Crystal	Space group	System	Theory	Remark	Result	experiment
Mg4Hg3O7	I4/mmm	-	PET-OMAD-S (machine-learned potential)	-	elastic stiffness coefficient c44 11.02 GPa; Poisson's ratio (Hill) 0.395; longitudinal acoustic velocity (polycrystalline average) 4.260 km/s; vt (polycrystal) 1.778 km/s; elastic-constant Debye temperature TD 262.4 K	-
CuNiGe3O8	Cm	-	PET-OMat-S (machine-learned potential)	-	average volume per atom 10.7 Å³ per atom	-
Zr2AuCd	P4mm	-	RPA@r²SCAN	-	heat of formation -0.33 eV atom⁻¹	-
PtAu5	C2/m	under 4 GPa	EAM (force field)	-	average volume per atom 17.2 Å³ per atom	-
ScInSe3	P2_1/m	-	PBEsol	-	electron effective mass m* 0.20 m_0	-
LaIr2B2N	I4/mmm	[001] axis strained uniaxially by -0.8%	optB88-vdW	-	mean density of states in a window of roughly ±0.2 eV centred on EF 0.160 states/eV per atom; energy relative to the unstrained structure 0.516 meV per atom; longitudinal stress in uniaxial tension (+) or compression (−) -1.752 GPa	-
BeCdZn2S4	R3m	-	PBEsol+U	-	harmonic mean of the directional hole effective masses 0.577 m_0	-
InVO4 (indium vanadate)	I4_1/amd	-	PBEsol	-	average volume per atom 12.2 Å³ per atom	InVO4 (Cmcm): volume = 13.53 Å³/atom (diffraction)
Li2NaInCl6	R3	at the lattice parameters of Li2AgInCl6	PBEsol	-	lowest ω_opt(Γ) (< 0 if imaginary) 90.78 cm⁻¹; relative permittivity εr (electronic contribution, averaged over directions) 3.176; static refractive index n(0) averaged over directions 1.782; birefringence Δn (ne − no) -0.006	-
rock-salt gallium(III) nitride	Fm-3m	[001] axis strained uniaxially by -1%	r²SCAN0	-	calculated band gap 2.88 eV	unstrained GaN (P63mc): band gap = 3.44 eV (direct)
D022 TaPd3	I4/mmm	-	WC	-	average volume per atom 15.1 Å³ per atom	volume = 15.01 Å³/atom (diffraction)
KRbLiVTe4	I-4	-	PET-MAD-S 1.6+D3(BJ) (machine-learned potential)	-	lowest ω_opt(Γ) (< 0 if imaginary) 24.63 cm⁻¹	-
Cr3Si-type V3Au	-	at the lattice parameters of V3Ga	MACE-MPA-0 (machine-learned potential)	without LO-TO splitting	highest optical phonon frequency at Γ 258 cm⁻¹	-
LaCu2B2C	I4/mmm	-	MS-PBEl	-	average volume per atom 12.5 Å³ per atom	-
LaBS3	C2/m	-	r²SCAN+D3(BJ)-ATM+SOC	-	average volume per atom 19.3 Å³ per atom	-
PbCdSn2Te2Se2	Pmmm	-	r²SCAN+rVV10	-	calculated band gap 0.00 eV	-